Simulation summary

Crystal & Symmetry & Case & measured & Method & Result \\
\hline
orthorhombic Mo₂IrNi & Pmmm & - & - & PBEsol+DMFT & maximum long-time d-shell magnetic moment in the paramagnetic phase 0.110 Bohr magnetons; largest instantaneous d-shell moment m_inst 1.757 Bohr magnetons; QP mass enhancement 1.214 \\
tetragonal TiNbSi₂As₂ & P4mm & - & - & BEEF-vdW & V/N 16.1 Å^3/atom \\
Ga2PAs & P3m1 & - & Ga2PAs (alloy, F-43m): band gap = 2.0 eV (300 K) & vdW-DF2 & computed band gap E_g 0.00 eV \\
trigonal BaCaLi₂Zn₂ & P3̄m1 & - & - & MS-B86bl & computed band gap E_g 0.00 eV \\
monoclinic Ag₂ZnSnSe₃S & Cm & - & - & r2SCAN0 & computed minimum direct band gap 1.758 eV \\
trigonal Ga₂SeS & P3m1 & uniaxial strain ε = +1% along [11̄00] & - & r2SCAN+D3(BJ) & lattice constant a 3.693 Å; c 15.74 Å; crystal density 4.500 g/cm³; average distance from each atom to its closest neighbor 2.393 Å; minimum first-shell distance around Ga 2.354 Å; maximum first-shell bond length around gallium 2.439 Å \\
tetragonal MoFe₃Si₂ & P4/mmm & uniaxially strained by +1.6% along [001], zero transverse strain & - & HSE06 & average DOS within approximately ±0.2 eV of the Fermi level 0.271 states/eV per atom; E(ε) − E(0) 4.531 meV per atom; σ_uniaxial (tensile > 0) 8.147 GPa \\
monoclinic YSc₂Al₂N₅ & Cm & - & - & r2SCAN & V/N 10.9 Å^3/atom \\
Ca4Rh2NiPdZn2 & Cm & - & - & HSE06 & computed band gap E_g 0.00 eV \\
tetragonal NaTbO₂ & I4₁/amd & +1% (001) biaxial strain & - & r2SCAN & magnetic moment per atom 1.50 μB per atom \\
trigonal BaMg₂P₂O₈ & P3̄ & - & - & r2SCAN & static k value 8.0 \\
MgCdSSe & R3m & - & - & PBEsol & lowest optical phonon frequency at Γ (imaginary shown as negative) 54.30 cm⁻¹; isotropic average of the lattice thermal conductivity tensor at 300 K 8.389 W/(m K); lattice thermal conductivity perpendicular to the c axis at 300 K 9.256 W/(m K); phonon thermal conductivity along the c-axis at 300 K 6.654 W/(m K); directionally averaged lattice thermal conductivity at 300 K without isotope scattering 8.625 W/(m K) \\
B20 rhenium monosilicide & - & - & - & HSE06 & lowest optical phonon frequency at Γ (imaginary shown as negative) 132.2 cm⁻¹ \\
Cs3VO4 & I-42m & - & - & PET-MAD-S 1.6 (machine-learned potential) & V/N 25.7 Å^3/atom \\
orthorhombic Zr₃NiO & Cmcm & +1.5% (010) biaxial strain & - & PET-OMAD-S (machine-learned potential) & V/N 15.9 Å^3/atom \\
rhombohedral BaSr₂Sc₄O₉ & R3̄m & - & - & PBEsol & θ_D^el 480.6 K \\